{"formula": "rock-salt SrO", "case": "at 10 GPa", "xc": "GW (G₀W₀@LDA)", "calculated band gap [eV]": 5.33, "experiment": "SrO (Fm-3m) at ambient pressure: band gap = 6.0 eV"}
{"formula": "ZnAl2SiN4", "sg": "Pm", "xc": "HSE06@PBE", "calculated band gap [eV]": 3.96}
{"formula": "ordered InAs₀.₅Sb₀.₅", "sg": "P4̄m2, tetragonal", "case": "+3% biaxial strain in the (001) plane", "xc": "PBEsol", "calculated band gap [eV]": 0.00, "experiment": "InAs0.5Sb0.5 (alloy, zinc blende, F-43m): band gap = 0.11 eV (film, 5 K, magneto-infrared transmission)"}
{"formula": "Ag2 Nb1 O6 Ta1", "sg": "R3, rhombohedral", "case": "+1.5% biaxial strain in the (0001) plane", "xc": "HSE06@PBE", "calculated band gap [eV]": 3.83}
{"formula": "Ta6CN2", "sg": "P-31m", "case": "P-31m order with 33% unlike pairs", "xc": "rSCAN", "calculated band gap [eV]": 0.00}
{"formula": "Cd1 Pb1 S2", "sg": "R3̄m, rhombohedral", "xc": "LDA", "calculated band gap [eV]": 0.51}
{"formula": "h-BN", "sg": "P6₃/mmc, hexagonal", "xc": "PBE0", "calculated band gap [eV]": 5.49, "experiment": "band gap = 5.95 eV (hexagonal, single crystal, direct)"}
{"formula": "Cs1 In1 S2", "sg": "I4̄2d, tetragonal", "xc": "HSE06@PBE", "calculated band gap [eV]": 2.89}
{"formula": "Al2 As1 Ga2 P2 Sb1", "sg": "Cm, monoclinic", "xc": "HSE06@PBE", "calculated band gap [eV]": 1.24}
{"formula": "Cd1 Pb1 Se3 Sn1", "sg": "I4mm, tetragonal", "case": "at 4 GPa", "xc": "PBE", "calculated band gap [eV]": 0.00}
{"formula": "Al2 Nb1 O8 Ta1", "sg": "Cm, monoclinic", "xc": "LDA", "calculated band gap [eV]": 3.58}
{"formula": "Ca1 F6 Pd1", "sg": "R3̄, rhombohedral", "case": "-3% biaxial strain in the (0001) plane", "xc": "PBEsol", "calculated band gap [eV]": 2.11}
{"formula": "S1 Te1 W1", "sg": "P6̄m2, hexagonal", "xc": "PBE+D3(BJ)", "calculated band gap [eV]": 0.00}
{"formula": "Sn", "sg": "I4̄3d, cubic", "xc": "AM05", "calculated band gap [eV]": 0.00, "experiment": "Sn (Fd-3m): band gap = 0 eV (at an unstated temperature)"}
{"formula": "Al2 La1 O6 Y1", "sg": "Imm2, orthorhombic", "xc": "HSE06@PBE", "calculated band gap [eV]": 6.00}
{"formula": "TiMoRe2", "sg": "Fm-3m", "case": "on the lattice of TiMoMn2", "xc": "PBE", "calculated band gap [eV]": 0.00}
{"formula": "Nb1 S8 W3", "sg": "P6̄m2, hexagonal", "case": "-1% uniaxial strain along [0001]", "xc": "PBEsol", "calculated band gap [eV]": 0.00}
{"formula": "Cd2 Mg1 O6 Zn3", "sg": "Cm, monoclinic", "xc": "GLLB-SC", "calculated band gap [eV]": 2.06}
{"formula": "Al1 N4 Sc1 Y2", "sg": "Pmm2, orthorhombic", "xc": "PBE", "calculated band gap [eV]": 0.78}
{"formula": "cubic Cs₃Sb", "sg": "Fm3̄m, cubic", "case": "at 0.5 GPa", "xc": "PBE0", "calculated band gap [eV]": 2.09, "experiment": "Cs3Sb (DO3, Fm-3m) at ambient pressure: band gap = 1.6 eV"}
{"formula": "MgGeSn4O6", "sg": "P4mm", "xc": "HSE06@PBE", "calculated band gap [eV]": 1.19}
{"formula": "C2 Cr1 Ta1", "sg": "P4/mmm, tetragonal", "case": "on the lattice of TaMoC2", "xc": "optB86b-vdW", "calculated band gap [eV]": 0.00}
{"formula": "Ge1 O7 Si1 Y2", "sg": "Cm, monoclinic", "case": "-1.5% biaxial strain in the (010) plane", "xc": "HSE06@PBE", "calculated band gap [eV]": 6.21}
{"formula": "Ag2 Cu1 Sn1", "sg": "Pmm2, orthorhombic", "xc": "revPBE", "calculated band gap [eV]": 0.00}